Simulation summary

delta3-molybdenum mononitride
functional: r2SCAN+rVV10//rev-vdW-DF2
remark: not checked against measurements
E_f: -0.6 eV atom⁻¹
expt.: MoN (phase not stated): formation enthalpy -17 kcal/mol

AlNTi₂ in P6₃/mmc
functional: r2SCAN+rVV10 on rescaled r2SCAN geometries
E_f: -1.3 eV atom⁻¹

hafnium tetraiodide in C2/c
functional: rev-vdW-DF2
remark: not checked against measurements; has imaginary modes
E_f (from solid Hf and I₂ gas): -1.2 eV atom⁻¹

RhAl in Pm-3m
functional: r2SCAN
E_f: -1.2 eV atom⁻¹
expt.: formation enthalpy -212.7 kJ/mol (powder, direct synthesis calorimetry)

Ni3Si in Pm-3m
functional: rev-vdW-DF2
E_f: -0.4 eV atom⁻¹
expt.: formation enthalpy -35.5 kcal/mol (298 K)

nickel trifluoride in R3̄
functional: RPBE//rev-vdW-DF2
remark: not checked against measurements; open d shells are described poorly without a U
E_f: -1.5 eV atom⁻¹

zirconium disilicide in Cmcm
functional: r2SCAN+rVV10//rev-vdW-DF2
E_f: -0.7 eV atom⁻¹
expt.: formation enthalpy -159.41 kJ/mol (298 K)

rutile-type nickel(II) fluoride
functional: RPBE//rev-vdW-DF2
remark: not checked against measurements; open d shells are described poorly without a U
E_f: -1.6 eV atom⁻¹
expt.: formation enthalpy -651.5 kJ/mol (298 K)

B₄Ti₃ in Immm
functional: r2SCAN+rVV10//rev-vdW-DF2
remark: not checked against measurements
E_f: -1.0 eV atom⁻¹

Al₄Mo in Cm
functional: r2SCAN+rVV10//rev-vdW-DF2
E_f: -0.3 eV atom⁻¹

Pt3I8 in P41212
functional: optB88-vdW//rev-vdW-DF2
remark: not checked against measurements
E_f (from solid Pt and I₂ gas): -0.5 eV atom⁻¹

nickel monosilicide in Pnma
functional: PBEsol on r2SCAN geometries
E_f: -0.6 eV atom⁻¹
expt.: formation enthalpy -21.41 kcal/mol (298 K)